MACE-MPA-0 (machine-learned potential) run on tetragonal Al3BiTe2 in #139 finished: E_form = -0.10 eV per atom
r2SCAN run on orthorhombic ordered PbS0.25Se0.25Te0.5 in #44 finished: E_form = -0.55 eV per atom
WC run on tetragonal calcium metaniobate (CaNb2O6) in #123 (remark: doubtful: it includes the strain energy of another functional's geometry) finished: E_form = -2.88 eV per atom [observed: CaNb2O6 (Pbcn): formation enthalpy -2664 kJ/mol (powder, 298.15 K)]
rev-vdW-DF2 run on monoclinic HfPt2Se3Te3 in #8 finished: E_form = -0.52 eV per atom
r2SCAN run on RuCu5Al in R3m finished: E_form = 0.07 eV per atom
PBEsol run on hexagonal EuMg5 in #191 finished: E_form = -0.04 eV per atom
HSE06 run on Ba2Y2O5 in P4/mmm finished: E_form = -3.19 eV per atom
r2SCAN run on tetragonal Zr3Cr2C2N3 in #107 finished: E_form = -1.09 eV per atom
LAK run on trigonal ordered Mg0.5Zn0.5MoAs2 in #164 (remark: doubtful: it includes the strain energy of another functional's geometry) finished: E_form = -0.19 eV per atom
r2SCAN run on monoclinic TaTiSn2Se8 in #12 finished: E_form = -0.73 eV per atom
PBEsol run on tetragonal Ni6AlSe2 in #107 finished: E_form = -0.37 eV per atom
rVV10 run on monoclinic Sn2H4O2SSe in #7 finished: E_form = -0.25 eV per atom
LDA run on rhombohedral IrTeBr in #160 finished: E_form = -0.35 eV per atom
LDA run on cubic ZnIr2Ge in #225 finished: E_form = -0.28 eV per atom
HSE06 run on orthorhombic PbHg2SSe2 in #36 (remark: doubtful: it includes the strain energy of another functional's geometry) finished: E_form = -0.30 eV per atom
AM05 run on Pd3Cu2AgIn2 in R3m (remark: doubtful: it includes the strain energy of another functional's geometry) finished: E_form = -0.28 eV per atom
r2SCAN+D3(BJ) run on monoclinic C6H14Cl4CoAs2 in #14 finished: E_form = -0.29 eV per atom
r2SCAN run on rhombohedral CaGeS2O8 in #166 finished: E_form = -1.76 eV per atom
PBEsol+D3(BJ) run on tetragonal ordered LiMg0.5Cd0.5F3 in #123 (remark: doubtful: it includes the strain energy of another functional's geometry) finished: E_form = -2.54 eV per atom
PBEsol run on orthorhombic ordered SnS0.75Te0.25 in #65 finished: E_form = -0.38 eV per atom
PBEsol run on MgTa4InC2 in P-6m2 finished: E_form = -0.40 eV per atom
HSE06 run on MgLaNi2P2 in P-3m1 finished: E_form = -1.00 eV per atom
PBEsol run on Ac2HfN2Se2 in I4/mmm finished: E_form = -1.90 eV per atom
PET-OMat-S (machine-learned potential) run on orthorhombic ordered Hf0.5Zr0.5WSi2 in #47 finished: E_form = -0.15 eV per atom
r2SCAN run on trigonal Ca3Al3Sn2SbO14 in #150 finished: E_form = -2.64 eV per atom
PET-OMAD-S (machine-learned potential) run on monoclinic IrPt2Al4 in #12 finished: E_form = -0.67 eV per atom
PBEsol run on monoclinic TiZn2Al5 in #12 finished: E_form = -0.16 eV per atom
HSE06 run on orthorhombic AgCu2 in #63 finished: E_form = 0.08 eV per atom
r2SCAN run on rhombohedral TaGaO2 in #166 finished: E_form = -1.79 eV per atom
TPSS run on cubic CdGa7 in #225 finished: E_form = -0.01 eV per atom
LDA run on Cu2Au3Sn in Cmmm finished: E_form = 0.01 eV per atom
MACE-MPA-0 (machine-learned potential) run on orthorhombic CoNiAgCu in #25 finished: E_form = 0.27 eV per atom